DFT results

1. RuAl2 (space group I4/mmm), under 5 GPa: TPSS lowest optical phonon at the zone centre (negative if imaginary) 272.0 cm⁻¹
2. Al3InP4 (space group P-43m), +0.5% biaxial strain in the (001) plane: DFT (PBEsol) computed band gap 1.59 eV
3. Ta2CS (space group Amm2): DFT (PBE) energy of formation -0.35 eV/atom
4. Ta3Zr2NbN3 (space group Cm), biaxially strained by +1.5% in the (001) plane: DFT (r2SCAN) lattice constant a 5.492 Å, lattice constant b 9.461 Å, lattice constant c 4.979 Å, density 11.04 g/cm³, mean distance to the nearest neighbour 2.186 Å, shortest distance from Nb to its first shell of neighbours 2.219 Å
5. rhombohedral indium(II) selenide, biaxially strained by +0.5% in the (0001) plane: PBE+D3(BJ) lowest optical phonon at the zone centre (negative if imaginary) 39.38 cm⁻¹
6. B2 W0.5Mo0.5, -3% axial strain in the [111] direction: EAM (force field) energy relative to the unstrained cell 17.30 meV/atom, uniaxial stress, positive in tension -12.08 GPa
7. anti-CdCl2-type dicesium oxide: HSE06@PBE computed band gap 2.29 eV; vs experimental value: band gap = 2.0 eV
8. PbCdSe2 (space group Pmn2_1): DFT-LDA computed band gap 0.55 eV
9. GeSb2Se2Te2 (space group Imm2): PET-MAD-S 1.6 (machine-learned potential) (remark: without LO-TO splitting) top optical phonon 222 cm-1
10. MoVS4 (space group P-6m2), +2% biaxial strain in the (0001) plane: PBE+D3(BJ) lattice constant a 3.206 Å, lattice constant c 11.74 Å, density 4.372 g/cm³, mean distance to the nearest neighbour 2.385 Å, shortest distance from V to its first shell of neighbours 2.360 Å, longest distance from V to its first shell of neighbours 2.360 Å
11. In5NP3As (space group Cc), ordering with Cc symmetry, 42% of pairs unlike: DFT (PBE) energy of formation -0.10 eV/atom
12. rock-salt indium mononitride: TPSS volume 12.9 Å³/atom; vs experimental value: InN (P63mc): volume = 15.39 Å³/atom (diffraction)
13. gallium monoselenide, 2D sheet, +1% uniaxial strain along the shortest lattice vector, other dimensions fixed: DFT (PBE) mean distance to the nearest neighbour 2.484 Å, height between the outermost atoms 4.805 Å, shortest distance from Ga to its first shell of neighbours 2.470 Å, longest distance from Ga to its first shell of neighbours 2.504 Å
14. silicon(IV) oxide (space group P6_422), biaxially strained by -2.4% in the (11-20) plane: PBE0@PBE computed smallest direct gap 8.509 eV; vs experimental value: unstrained SiO2 (P42/mnm): optical gap = 8.75 eV (single crystal, 290 K, optical absorption threshold)
15. anti-K2NiF4-type Ca4Sb2O, biaxially strained by +0.8% in the (001) plane: DFT (PBEsol) (remark: doubtful) static permittivity 26.1
16. ordered GaTe0.75Se0.25 (space group P3m1): PBE+D3(BJ) energy of formation -0.36 eV/atom
17. Na6CdI8 (space group Fm-3m): DFT (PBEsol) Poisson's ratio (Hill average) 0.264, longitudinal speed of sound in a polycrystal 2.476 km/s, transverse speed of sound in a polycrystal 1.402 km/s, elastic Debye temperature 142.5 K
18. MoCoAl10 (space group R-3), biaxially strained by +1.6% in the (0001) plane: PET-OMat-S (machine-learned potential) volume 15.4 Å³/atom
19. MnRhCd2 (space group Fm-3m): DFT (PBE) volume 17.2 Å³/atom
20. tantalum monophosphide (space group I4_1md): PET-OMat-S (machine-learned potential) shear modulus (Hill average) 116.5 GPa, Young's modulus (Hill average) 294.4 GPa, elastic constant C11 345.2 GPa, elastic constant C12 164.8 GPa, elastic constant C13 138.9 GPa, elastic constant C33 299.2 GPa
21. TiS2 (space group P-3m1), +2.4% biaxial strain in the (0001) plane: PBE+D2 lowest optical phonon at the zone centre (negative if imaginary) 105.2 cm⁻¹
22. SrCd2S3 (space group Cmmm): WC lowest optical phonon at the zone centre (negative if imaginary) -80.52 cm⁻¹
23. InBSb2 (space group R3m): SevenNet-l3i5 (machine-learned potential) elastic constant C44 15.80 GPa, Poisson's ratio (Hill average) 0.351, Vickers hardness (empirical estimate) 2.174 GPa, longitudinal speed of sound in a polycrystal 3.302 km/s, transverse speed of sound in a polycrystal 1.582 km/s, elastic Debye temperature 177.3 K
24. Sr2ZrSnO6 (space group I4/m), biaxially strained by +1% in the (110) plane: DFT (PBE) computed band gap 3.45 eV
25. Cu2MnNiF7 (space group Imma): PBE+U net moment 0.68 μB/atom
26. ScCuS2 (space group P3m1): SCAN energy of formation -1.53 eV/atom
27. α-elemental chromium: DFT (PBE) density of states within about 0.2 eV of the Fermi level 0.676 states/eV per atom, mean Fermi velocity 5.439 10⁵ m/s, Drude plasma energy (mean over directions) 7.330 eV, resistivity times mean free path, ρλ (mean over directions) 5.744 10⁻¹⁶ Ω m²
28. GaAl2N3 (space group Cm), biaxially strained by -0.75% in the (010) plane: HSE06@PBE computed band gap 4.77 eV; vs experimental value: GaAl2N3 (alloy, P63mc): band gap = 4.87 eV (film, optical transmittance and reflectance)
29. BaYAgCuO5 (space group P4mm), +0.5% biaxial strain in the (001) plane: DFT (PBE) spin polarisation near the Fermi level -6.89 %, largest spin moment on one atom 0.168 μB, energy relative to the unstrained cell 0.443 meV/atom, mean in-plane stress, positive in tension 1.296 GPa
30. HfGeSi4N8 (space group Pm), biaxially strained by +2.4% in the (001) plane: GFN1-xTB (tight binding) energy relative to the unstrained cell 9.731 meV/atom, mean in-plane stress, positive in tension 5.060 GPa
31. YSc2InN4 (space group I-4m2), biaxially strained by -0.75% in the (001) plane: DFT (r2SCAN) energy relative to the unstrained cell 1.664 meV/atom, mean in-plane stress, positive in tension -2.881 GPa
32. HfTi2N3 (space group Immm): PET-OMat-S (machine-learned potential) energy of formation -1.78 eV/atom